crystal & symmetry & system & theory & remark & result & measured \\
\hline
ZrMoN2 & P-6m2 & +0.5% biaxial strain in the (0001) plane & DFT (PBEsol) & - & strain normal to the (0001) plane -0.521 % & - \\
GeSe$_2$ & P$\bar{3}$m1 & - & rVV10 & - & density 5.414 g/cm³; mean distance to the nearest neighbour 2.635 Å; lattice constant a 3.711 Å; lattice constant c 5.931 Å; shortest distance from Ge to another atom 2.635 Å & GeSe2 (orthorhombic): density 4.345 g/cm³ \\
Al$_3$RhRu$_4$Ti$_2$ & P4mm & - & DFT (PBEsol) & - & energy of formation -0.77 eV per atom & - \\
Mo$_3$Ti$_3$C$_2$O$_4$ & P$\bar{3}$m1 & - & DFT (r2SCAN) & doubtful: the average over energy may be far from the value at the Fermi level itself, and can even change the other way & density of states within about 0.4 eV of the Fermi level 0.436 states/eV per atom & - \\
GaLiO$_2$ & P6$_3$/mmc & - & GW (G0W0 from PBE) & - & calculated smallest direct gap 4.795 eV & GaLiO2 (Pna21): band gap 5.2 eV \\
LiCu$_4$PBi$_2$ & P4/mmm & - & DFT (PBEsol) & - & density 7.214 g/cm³; mean distance to the nearest neighbour 2.465 Å; lattice constant a 3.610 Å; lattice constant c 12.54 Å; mean distance from the Bi site to its 5 nearest neighbours 2.764 Å & - \\
W$_4$Nb & Fmmm & - & PET-OMat-S (machine-learned potential) & - & shear modulus (Hill average) 113.2 GPa; Young's modulus (Hill average) 297.7 GPa; Poisson's ratio (Hill average) 0.315; longitudinal speed of sound in a polycrystal 5.017 km/s; transverse speed of sound in a polycrystal 2.608 km/s; elastic Debye temperature 341.2 K & - \\
Zr$_3$HfO$_8$ & Pmm2 & - & WC & - & calculated smallest direct gap 4.114 eV & - \\
HgCdCe$_2$O$_6$ & R32 & biaxial ε$_∥$ = +3.6%, (11$\bar{2}$0) plane & CHGNet 0.3.0+D3(BJ) (machine-learned potential) & - & volume 15.8 Å³ per atom & - \\
Cu$_2$SiP$_2$Cl$_2$ & Fmm2 & - & WC & doubtful & hole mass (harmonic mean over directions) 0.450 m_e & - \\
Ruddlesden–Popper Ti$_2$Sr$_3$O$_7$ & I4/mmm & - & SevenNet-l3i5 (machine-learned potential) & - & volume 13.3 Å³ per atom & volume 12.92 Å³/atom (diffraction) \\
Al$_2$GaAs$_3$ & Imm2 & - & optB88-vdW & - & volume 23.7 Å³ per atom & - \\
Hf2TiN2 & R3m & - & DFT (PBE) & - & calculated band gap 0.00 eV & - \\
WSeTe & - & isolated sheet & DFT (LDA) & without LO-TO splitting & top optical phonon 280 cm⁻¹ & - \\
ReNbS$_2$Te$_2$ & Pmn2$_1$ & ε$_{biax}$ = +2.4% in the (001) plane, all other strains zero & r2SCAN+D3(BJ) & - & mean distance to the nearest neighbour 2.536 Å; shortest distance from Nb to its first shell of neighbours 2.422 Å; longest distance from Nb to its first shell of neighbours 2.917 Å & - \\
YSc$_4$B$_2$N$_7$ & Cm & - & PET-OMat-S (machine-learned potential) & - & lowest optical phonon at the zone centre (negative if imaginary) 114.4 cm⁻¹ & - \\
Pb$_3$S$_2$Se & P3m1 & - & DFT (LDA) & - & mean electron mass 0.36 electron masses & - \\
Al$_2$Ga$_2$GeO$_8$ & Cm & uniaxially strained by +2% along [001], zero transverse strain & DFT (PBEsol) & - & energy relative to the unstrained cell 3.870 meV/atom; uniaxial stress, positive in tension 6.318 GPa & - \\
MnVS4 & Cmmm & - & MACE-MPA-0 (machine-learned potential) & - & shear modulus (Hill average) 28.14 GPa; Young's modulus (Hill average) 75.15 GPa; Poisson's ratio (Hill average) 0.335; longitudinal speed of sound in a polycrystal 5.483 km/s; transverse speed of sound in a polycrystal 2.731 km/s; elastic Debye temperature 353.6 K & - \\
Ni$_3$PtGe$_4$ & Pm & biaxial ε$_∥$ = +1%, (100) plane & DFT (PBE) & - & lattice constant a 5.411 Å; lattice constant b 3.600 Å; lattice constant c 6.036 Å; density 9.344 g/cm³; mean distance to the nearest neighbour 2.398 Å; shortest distance from Pt to its first shell of neighbours 2.461 Å & - \\
anti-PbCl2-type Cs$_2$Se & - & - & PBE+D3(BJ) & - & volume 43.4 Å³ per atom & - \\
Sr2HfTiO6 & P4/mmm & - & DFT (PBE) & - & lattice constant a 4.059 Å; lattice constant c 8.049 Å; density 6.230 g/cm³; mean distance to the nearest neighbour 2.153 Å & - \\
tausonite (TiSrO$_3$) & - & biaxial ε$_∥$ = +2%, (111) plane & PET-MAD-S 1.6 (machine-learned potential) & - & energy relative to the unstrained cell 10.50 meV/atom; mean in-plane stress, positive in tension 6.880 GPa & - \\
TaInS$_2$Se$_2$ & Pm & - & PBE+D3(BJ) & - & shortest distance from Ta to its first shell of neighbours 2.403 Å; longest distance from Ta to its first shell of neighbours 2.689 Å & - \\